Calculated properties

Calculations on monoclinic PNO2F6 [C2/m] with HSE06+D3 yield a calculated smallest direct gap of 5.753 eV. With r2SCAN+D4+SOC, we obtain for monoclinic Cu2RbCs3P2 [Pm] a calculated smallest direct gap of 1.131 eV. With mTASK, we obtain for W2CrSe4Te2 [P3m1] (-1.2% uniaxial strain along [0001]) (remark: not the ground state; doubtful) a calculated smallest direct gap of 0.766 eV. With HSE, we obtain for In2GaAlP4 [Cm] (-1.2% biaxial strain in the (100) plane) a calculated smallest direct gap of 1.989 eV. Calculations on arsenopyrite-type IrN2 with GGA-PBEsol yield a calculated smallest direct gap of 1.000 eV. Calculations on InAlSb2 [P3m1] (+4.5% biaxial strain in the (11-20) plane, other dimensions held) with HSE (remark: doubtful: the gap is so narrow that the bands may be crossed or inverted) yield a calculated smallest direct gap of 0.116 eV. With HSE, we obtain for orthorhombic InBPAs [Pmm2] (remark: doubtful) a calculated smallest direct gap of 0.601 eV. With HSE, we obtain for Ba4N2HI [R-3m] a calculated smallest direct gap of 2.065 eV. Calculations on trigonal PdNa2F6 [P-3m1] (at p = 5 GPa) with TASK yield a calculated smallest direct gap of 2.427 eV. Calculations on SrMg5Sb4 [P-3m1] with B3PW91 yield a calculated smallest direct gap of 2.246 eV. Calculations on tetragonal KLi2I3 [P-4m2] (at p = 4 GPa) with HSE yield a calculated smallest direct gap of 5.271 eV. Calculations on CsLuS2O8 [P-3m1] with RS-DDH yield a calculated smallest direct gap of 9.767 eV. Calculations on monoclinic AlB3N4 [Cm] (uniaxial ε_[100] = +1.6%, ε⊥ = 0) with r2SCAN+rVV10 yield a calculated smallest direct gap of 3.601 eV. Calculations on rhombohedral Zn2Pb3Se5 [R3m] (+1% biaxial strain parallel to (0001)) with DD-RSH-CAM yield a calculated smallest direct gap of 1.332 eV. With HSE, we obtain for BaO [P63/mmc] (started as wurtzite) a calculated smallest direct gap of 3.507 eV. As measured, BaO (NaCl type, Fm-3m) has a smallest direct gap of 3.98 eV (single crystal, 2 K, direct gap at X point). With DFT-LDA, we obtain for chalcopyrite SnBeP2 a calculated smallest direct gap of 0.918 eV. With PBE0-1/3, we obtain for cubic AlLiCs2Cl6 [Fm-3m] (at p = 1 GPa) a calculated smallest direct gap of 6.881 eV. Calculations on SO2Cl2 [Fdd2] (at 6 GPa) with SOGGA yield a calculated smallest direct gap of 3.947 eV. Calculations on InNbO4 [I41/a] (on the lattice of BiNbO4) with r2SCAN+rVV10 yield a calculated smallest direct gap of 2.727 eV. With HSE, we obtain for m-HfO2 (at p = 6 GPa) a calculated smallest direct gap of 5.879 eV. As measured, HfO2 (monoclinic, P21/c) at ambient pressure has a smallest direct gap of 5.61 eV (powder, 300 K, diffuse reflectance). With QSGW, we obtain for hexagonal BN (+1.5% [1-100] uniaxial strain) a calculated smallest direct gap of 7.327 eV. When BN (hexagonal (h-BN), P63/mmc) is measured, the smallest direct gap is 6.4 eV (film, 300 K, photocurrent spectroscopy). Calculations on orthorhombic TiAgYS4 [Imma] with GW (G0W0 from r2SCAN) yield a calculated smallest direct gap of 0.905 eV. With DD-RSH-CAM, we obtain for NaScAs2O7 [C2] a calculated smallest direct gap of 8.205 eV. Calculations on tetragonal Bi2Na2O2SSe [P4mm] with HISS+SOC yield a calculated smallest direct gap of 2.157 eV. With HSE06+D3, we obtain for trigonal LiI [P-3m1] (uniaxial ε_[1-100] = +1%, ε⊥ = 0) a calculated smallest direct gap of 5.189 eV, an energy relative to the unstrained cell of 0.185 meV/atom and a uniaxial stress, positive in tension of 0.205 GPa. Experiment gives unstrained LiI (Fm-3m) a band gap of 5.9 eV. With revTPSS, we obtain for TiSi2-type Al2Ru (remark: doubtful: the gap is so narrow that the bands may be crossed or inverted) a calculated smallest direct gap of 1.226 eV. Calculations on monoclinic AlScCs2Te4 [C2] (+3% biaxial strain parallel to (001)) with DD-r2SCANH yield a calculated smallest direct gap of 3.813 eV. With r²SCAN, we obtain for monoclinic Ba2ICl3 [Cm] a calculated smallest direct gap of 4.777 eV. Calculations on rhombohedral KB2NbO6 [R-3] with GW (G0W0 from HSE06) yield a calculated smallest direct gap of 5.338 eV. Calculations on trigonal Bi2Mg2Ca [P-3m1] (+0.75% biaxial strain parallel to (0001)) with r²SCAN yield a calculated smallest direct gap of 1.025 eV. With LAK, we obtain for tetragonal AlB4N5 [I-4m2] (+1% [110] uniaxial strain) a calculated smallest direct gap of 4.673 eV. Calculations on cubic Rb2SCl6 [Fm-3m] (lattice fixed to that of Rb2SeCl6) with r2SCAN+SOC yield a calculated smallest direct gap of 2.567 eV.